DFT results

When AlHSiO4 (P2/m) is calculated with DFT-PBE, the V/N is 7 A^3/atom. We ran r²SCAN+rVV10 on CuHgGaI$_6$ (C2) and found that its net magnetization is 0.0 μB/atom. We ran DFT-PBE on LuAl(BO$_3$)$_2$ (R$\bar{3}$) and found that its V/N is 10 A^3/atom. When LiTlMoO4 (P63) is calculated with DFT (r2SCAN), the V/N is 18 A^3/atom. When L21 Rh$_2$MnAl is calculated with r²SCAN+rVV10, the net magnetization is 0.0 μB/atom. We ran r²SCAN+U on Li11Ni5O16 (Cm) and found that its crystallographic density D$_x$ is 4.07 g/cc and its signed distance to the hull of all other phases (positive above) is 73 meV atom⁻¹. When the lithium manganese tungsten oxide Li2MnWO6 (R3, #146) is calculated with r²SCAN+U, the maximum local magnetic moment is 2.53 μ_B, the magnetization is 0.00 T and the energetic preference for ferromagnetism over the lowest-lying alternative ordering is -2 meV per magnetic atom. Measurements on PbF2 (Fm-3m) find a band gap of 5.84 eV (298 K, reflectance). Measurements on PbF2 (phase not stated) find a density of 8.2 g/cm³. When PbF$_2$ (P$\bar{6}$2m) is calculated with hybrid DFT (HSE06), the calculated minimum vertical gap between the valence and conduction bands is 4.52 eV, the crystallographic density D$_x$ is 8.60 g/cc and the signed distance to the hull of all other phases (positive above) is 46 meV atom⁻¹. When ThRh2B2 (Fddd) is calculated with DFT (r2SCAN), the V/N is 15 A^3/atom. When KBeSb (P$\bar{6}$m2) is calculated with DFT (r2SCAN), the heat of formation is -0.4 eV/atom. When cubic elpasolite Cs$_2$NaLaBr$_6$ is calculated with DFT (r2SCAN), the net magnetization is 0.0 μB/atom. When YScSe2 (R-3m) (no spin) is calculated with DFT (r2SCAN), the V/N is 22 A^3/atom. When Cs$_3$Ni$_2$AsO$_2$(AsO$_4$)$_2$ (P1) is calculated with r²SCAN+U, the heat of formation is -1.7 eV/atom. We ran DFT-PBE on Ag$_2$F$_9$ (P321) and found that its heat of formation is -0.7 eV/atom. When Rb$_2$HgF$_4$ (P4/mmm) is calculated with DFT (r2SCAN), the V/N is 18 A^3/atom. We ran DFT (r2SCAN) on KLi(N$_3$)$_2$ (C2/m) and found that its heat of formation is -0.1 eV/atom. When Mn$_{15}$Ni$_8$Si$_6$ (Fm$\bar{3}$m) is calculated with r²SCAN+rVV10, the calculated band gap is 0.0 eV. We ran DFT (r2SCAN) on La$_2$Ni$_2$O$_5$ (Pbam) and found that its crystallographic density D$_x$ is 7.06 g/cc, its signed distance to the hull of all other phases (positive above) is 46 meV atom⁻¹ and its E$_{coh}$ per atom is 6.01 eV/atom. Experiment gives CdTiO3 (Pna21) a volume of 11.03 Å³/atom (diffraction). We ran DFT (r2SCAN) on CdTiO$_3$ (P$\bar{3}$1c) and found that its V/N is 12 A^3/atom. When LiLu$_5$S$_8$ (C2/m) is calculated with hybrid DFT (HSE06), the calculated minimum vertical gap between the valence and conduction bands is 2.23 eV. We ran DFT-PBEsol on HfMnRh$_2$ (Fm$\bar{3}$m) and found that its maximum local magnetic moment is 3.79 μ_B, its magnetization is 0.90 T, its magnitude of the spin polarisation of the Fermi-level density of states is 44 % and its energetic preference for ferromagnetism over the lowest-lying alternative ordering is 32 meV per magnetic atom. We ran DFT (r2SCAN) on Nb$_4$Al$_4$Si$_2$C$_9$ (P$\bar{3}$m1) and found that its net magnetization is 0.0 μB/atom. We ran DFT-PBEsol on Li5AlO4 (P-4m2) and found that its net magnetization is 0.0 μB/atom. When Ti$_2$PS (P6$_3$/mmc) is calculated with DFT-PBE, the K$_0$ is 134 GPa.